[hybrid DFT (HSE06)] tetragonal MgIn₂Se₄ [I-42m]: calculated smallest direct gap = 1.982 eV
[PBE0] InAl3Sb4 [P3m1], +1% biaxial strain in the (11-20) plane: lowest optical phonon at the zone centre (negative if imaginary) = 36.52 cm⁻¹
[DFT (PBEsol)] tetragonal BaAuSn₃ [I4mm]: volume = 27.8 Å³/atom; vs experiment: volume 27.75 Å³/atom (293 K, diffraction)
[TASK] trigonal YHfSbO₆ [P312]: calculated smallest direct gap = 5.114 eV
[DFT (r2SCAN)] hexagonal ZrHf₂B₆ [P6/mmm]: formation energy = -1.08 eV/atom
[AM05] trigonal Mn₉CoPt₂ [P-3m1] (remark: not the ground state; doubtful: it includes the strain energy of another functional's geometry): formation energy = -0.06 eV/atom
[DFT (PBEsol)] monoclinic Mg₂La₂Ag₃AuGa₂ [C2]: calculated band gap = 0.00 eV
[RS-DDH] hexagonal AgF₂H [P6₃/mmc], sheared by +1.5% between the [1-100] and [0001] axes: calculated smallest direct gap = 6.160 eV
[TPSSh] SrMgPCl [P3m1]: calculated band gap = 2.75 eV
[r2SCANh] BaSrSe2O6 [R-3], +1.5% uniaxial strain along [1-100], other dimensions held: calculated band gap = 5.49 eV
[DFT (PBEsol)] trigonal CaInGe [P3m1]: resistivity times mean free path, ρλ (mean over directions) = 20.62 10⁻¹⁶ Ω m², resistivity times mean free path, ρλ (in the basal plane) = 24.89 10⁻¹⁶ Ω m², resistivity times mean free path, ρλ (along c) = 15.36 10⁻¹⁶ Ω m², Poisson's ratio (Hill average) = 0.249, longitudinal speed of sound in a polycrystal = 3.986 km/s, transverse speed of sound in a polycrystal = 2.304 km/s
[SevenNet-0 (machine-learned potential)] orthorhombic Mn₂Fe₂HfZrSi₄ [C222], sheared by +3.6% between the [010] and [001] axes (remark: doubtful: it relaxed to a cell whose proportions differ from the given one's by over 8%; without LO-TO splitting): highest zone-center phonon frequency = 501 cm-1